DFT results

* rhombohedral MnLi2TeO6 (space group R3, No. 146): r2SCAN+U maximum magnetic moment on an individual atom 2.62 Bohr magnetons, magnetisation μ0M 0.37 T, energy of the lowest non-ferromagnetic order relative to the ferromagnetic state 5 meV per magnetic atom
* YNiSb (space group F-43m), (310) surface, no spin: r2SCAN surface energy γ 1.42 J/m2
* triclinic Ga3Fe3Si2 (space group P-1, No. 2): r2SCAN crystallographic density Dx 7.01 g/cm3, energy above the convex hull of competing phases 154 meV per atom, cohesive energy 4.02 eV per atom, total DOS at the Fermi energy 0.32 per eV per atom
* ZrTi2N3 (space group Immm): r2SCAN formation energy per atom -1.87 eV per atom
* monoclinic Mn3Ca2O8 (space group C2/m, No. 12): r2SCAN+U V/N 11.5 Å^3/atom; vs experiment: volume = 11.53 Å³/atom (diffraction)
* tetragonal CoFe3 (space group P4/mmm, No. 123): r2SCAN maximum magnetic moment on an individual atom 2.87 Bohr magnetons, magnetisation μ0M 2.48 T, absolute value of the spin polarization at EF 18 %, energy of the lowest non-ferromagnetic order relative to the ferromagnetic state 220 meV per magnetic atom; vs experiment: CoFe3 (phase not stated): saturation magnetisation = 2.504 T (298 K)
* monoclinic Fe7Si4O16 (space group P21/c, No. 14): r2SCAN+U maximum magnetic moment on an individual atom 3.99 Bohr magnetons, magnetisation μ0M 0.00 T, energy of the lowest non-ferromagnetic order relative to the ferromagnetic state -37 meV per magnetic atom
* tetragonal Ta2Sr3O7 (space group I4/mmm, No. 139): PBEsol crystallographic density Dx 7.41 g/cm3, total DOS at the Fermi energy 0.20 per eV per atom
* cubic CoSeS (space group P213, No. 198): the RPA on formation and cohesion (on r2SCAN's orbitals) (remark: from ferromagnetic hcp Co) RPA-calculated E_form -0.35 eV per atom
* stannite SnZnAg2S4, (103)-oriented surface: r2SCAN+rVV10 surface energy γ 0.61 J/m2
* perovskite VKF3 (space group Pm-3m, No. 221): r2SCAN+U V/N 14.2 Å^3/atom; vs experiment: volume = 14.10 Å³/atom (diffraction)
* rhombohedral Mo2TaTi2 (space group R-3m, No. 166): r2SCAN modulus of rigidity (G) 65 GPa, modulus of elasticity in tension 175 GPa
* trigonal GaGeO3 (space group P-31m, No. 162): AFQMC on the volume (against r2SCAN) volume correction ΔV/V from AFQMC -0.1 %
* orthorhombic HgRhLa (space group Cmcm, No. 63), (010)-oriented surface: r2SCAN WF 4.26 eV
* hexagonal Ga4Ti5 (space group P63/mcm, No. 193): PBEsol formation energy per atom -0.48 eV per atom
* orthorhombic RhSrGe2 (space group Cmcm, No. 63): r2SCAN V/N 21.0 Å^3/atom